First-principles data

| Formula | Symmetry | Case | Theory | Remark | Volume [Å³ per atom] | observed |
|---|---|---|---|---|---|---|
| B1 ScP | - | - | PBEsol | - | 18.1 | volume 18.74 Å³/atom (diffraction) |
| monoclinic KO3Cl | - | - | r2SCAN | - | 16.9 | volume 17.05 Å³/atom (diffraction) |
| rutile FeO2 | - | - | r2SCAN | not the ground state; doubtful | 8.5 | FeO2 (P1): volume 14.21 Å³/atom (diffraction) |
| Mg2CuAu4 | I4/mmm | - | PBEsol | - | 17.4 | - |
| CaPtN | P42/mmc | ε_biax = +1.5% in the (110) plane | HSE06 | - | 17.2 | - |
| CuAuSn | I4/mmm | - | MS-PBEl | - | 17.8 | - |
| ordered Ge0.2Si0.8 | C2/m | - | PBEsol | - | 20.5 | - |
| NiCuS2 | P-4m2 | - | SCAN+rVV10 | - | 16.7 | - |
| Ca2Ag2Al | Immm | - | BEEF-vdW | - | 25.1 | - |
| TiPtSi | F-43m | at 2 GPa | LDA | - | 16.1 | - |
| WPt5 | P4/mmm | - | r2SCAN | - | 15.3 | - |
| ScRhAg2 | I4/mmm | - | PBEsol | - | 16.2 | - |
| MnSiO3 | R-3 | - | HSE06 | - | 9.5 | MnSiO3 (P-1): volume 11.50 Å³/atom (diffraction) |
| ordered Ga0.5Al0.5P | C2/m | - | PBEsol | - | 20.6 | - |
| CsYSe2 | P-3m1 | - | r2SCAN | - | 32.9 | - |
| NiPtAl2 | P4/mmm | -1.6% uniaxial strain parallel to [001] | SevenNet-l3i5 (machine-learned potential) | doubtful: it relaxed to a cell whose proportions differ from the given one's by over 8% | 13.5 | - |
| rocksalt ZnO | - | - | HSE06 | - | 9.8 | ZnO (P63mc): volume 11.80 Å³/atom (diffraction) |
| Fr2AgAsCl6 | Fm-3m | - | MS-B86bl | - | 30.9 | - |
| In4N3As | P3m1 | -2.4% uniaxial strain along [0001] | HISS | - | 17.5 | - |
| SrZn2GaSi | I4mm | +2.4% uniaxial strain parallel to [100] | MS0 | - | 19.7 | - |
| D022 TaAl3 | I4/mmm | - | PBEsol | - | 15.6 | volume 15.75 Å³/atom (293 K, diffraction) |
| Al2B | P-3m1 | - | PBEsol | - | 12.7 | - |
| MoAl3 | P4/mmm | - | HSE06 | - | 15.6 | MoAl3 (Cm): volume 15.11 Å³/atom (diffraction) |
| La2Y2GePTe2 | P2/m | - | WC | - | 28.4 | - |
| IrGa2 | Fm-3m | - | N12-SX | - | 17.0 | IrGa2 (Cmcm): volume 15.32 Å³/atom (diffraction) |
| BaTiV2O8 | P-3m1 | - | r2SCAN+rVV10 | - | 15.4 | - |
| CaPd2PGe | I4mm | - | PBEsol | - | 17.3 | - |
| Nb5Cr | Cmmm | under 5 GPa | HISS | - | 16.5 | - |
| alpha-NaFeO2-type SrHfN2 | - | - | r2SCANh | - | 14.1 | - |
| BaNiSn3 | I4mm | ε_biax = -1% in the (001) plane | SG4 | - | 24.4 | - |
| Zr3Zn | Pmmm | - | PET-OMat-S (machine-learned potential) | - | 20.8 | - |
| Sn5Si2C | Cmm2 | - | r2SCAN | - | 25.5 | - |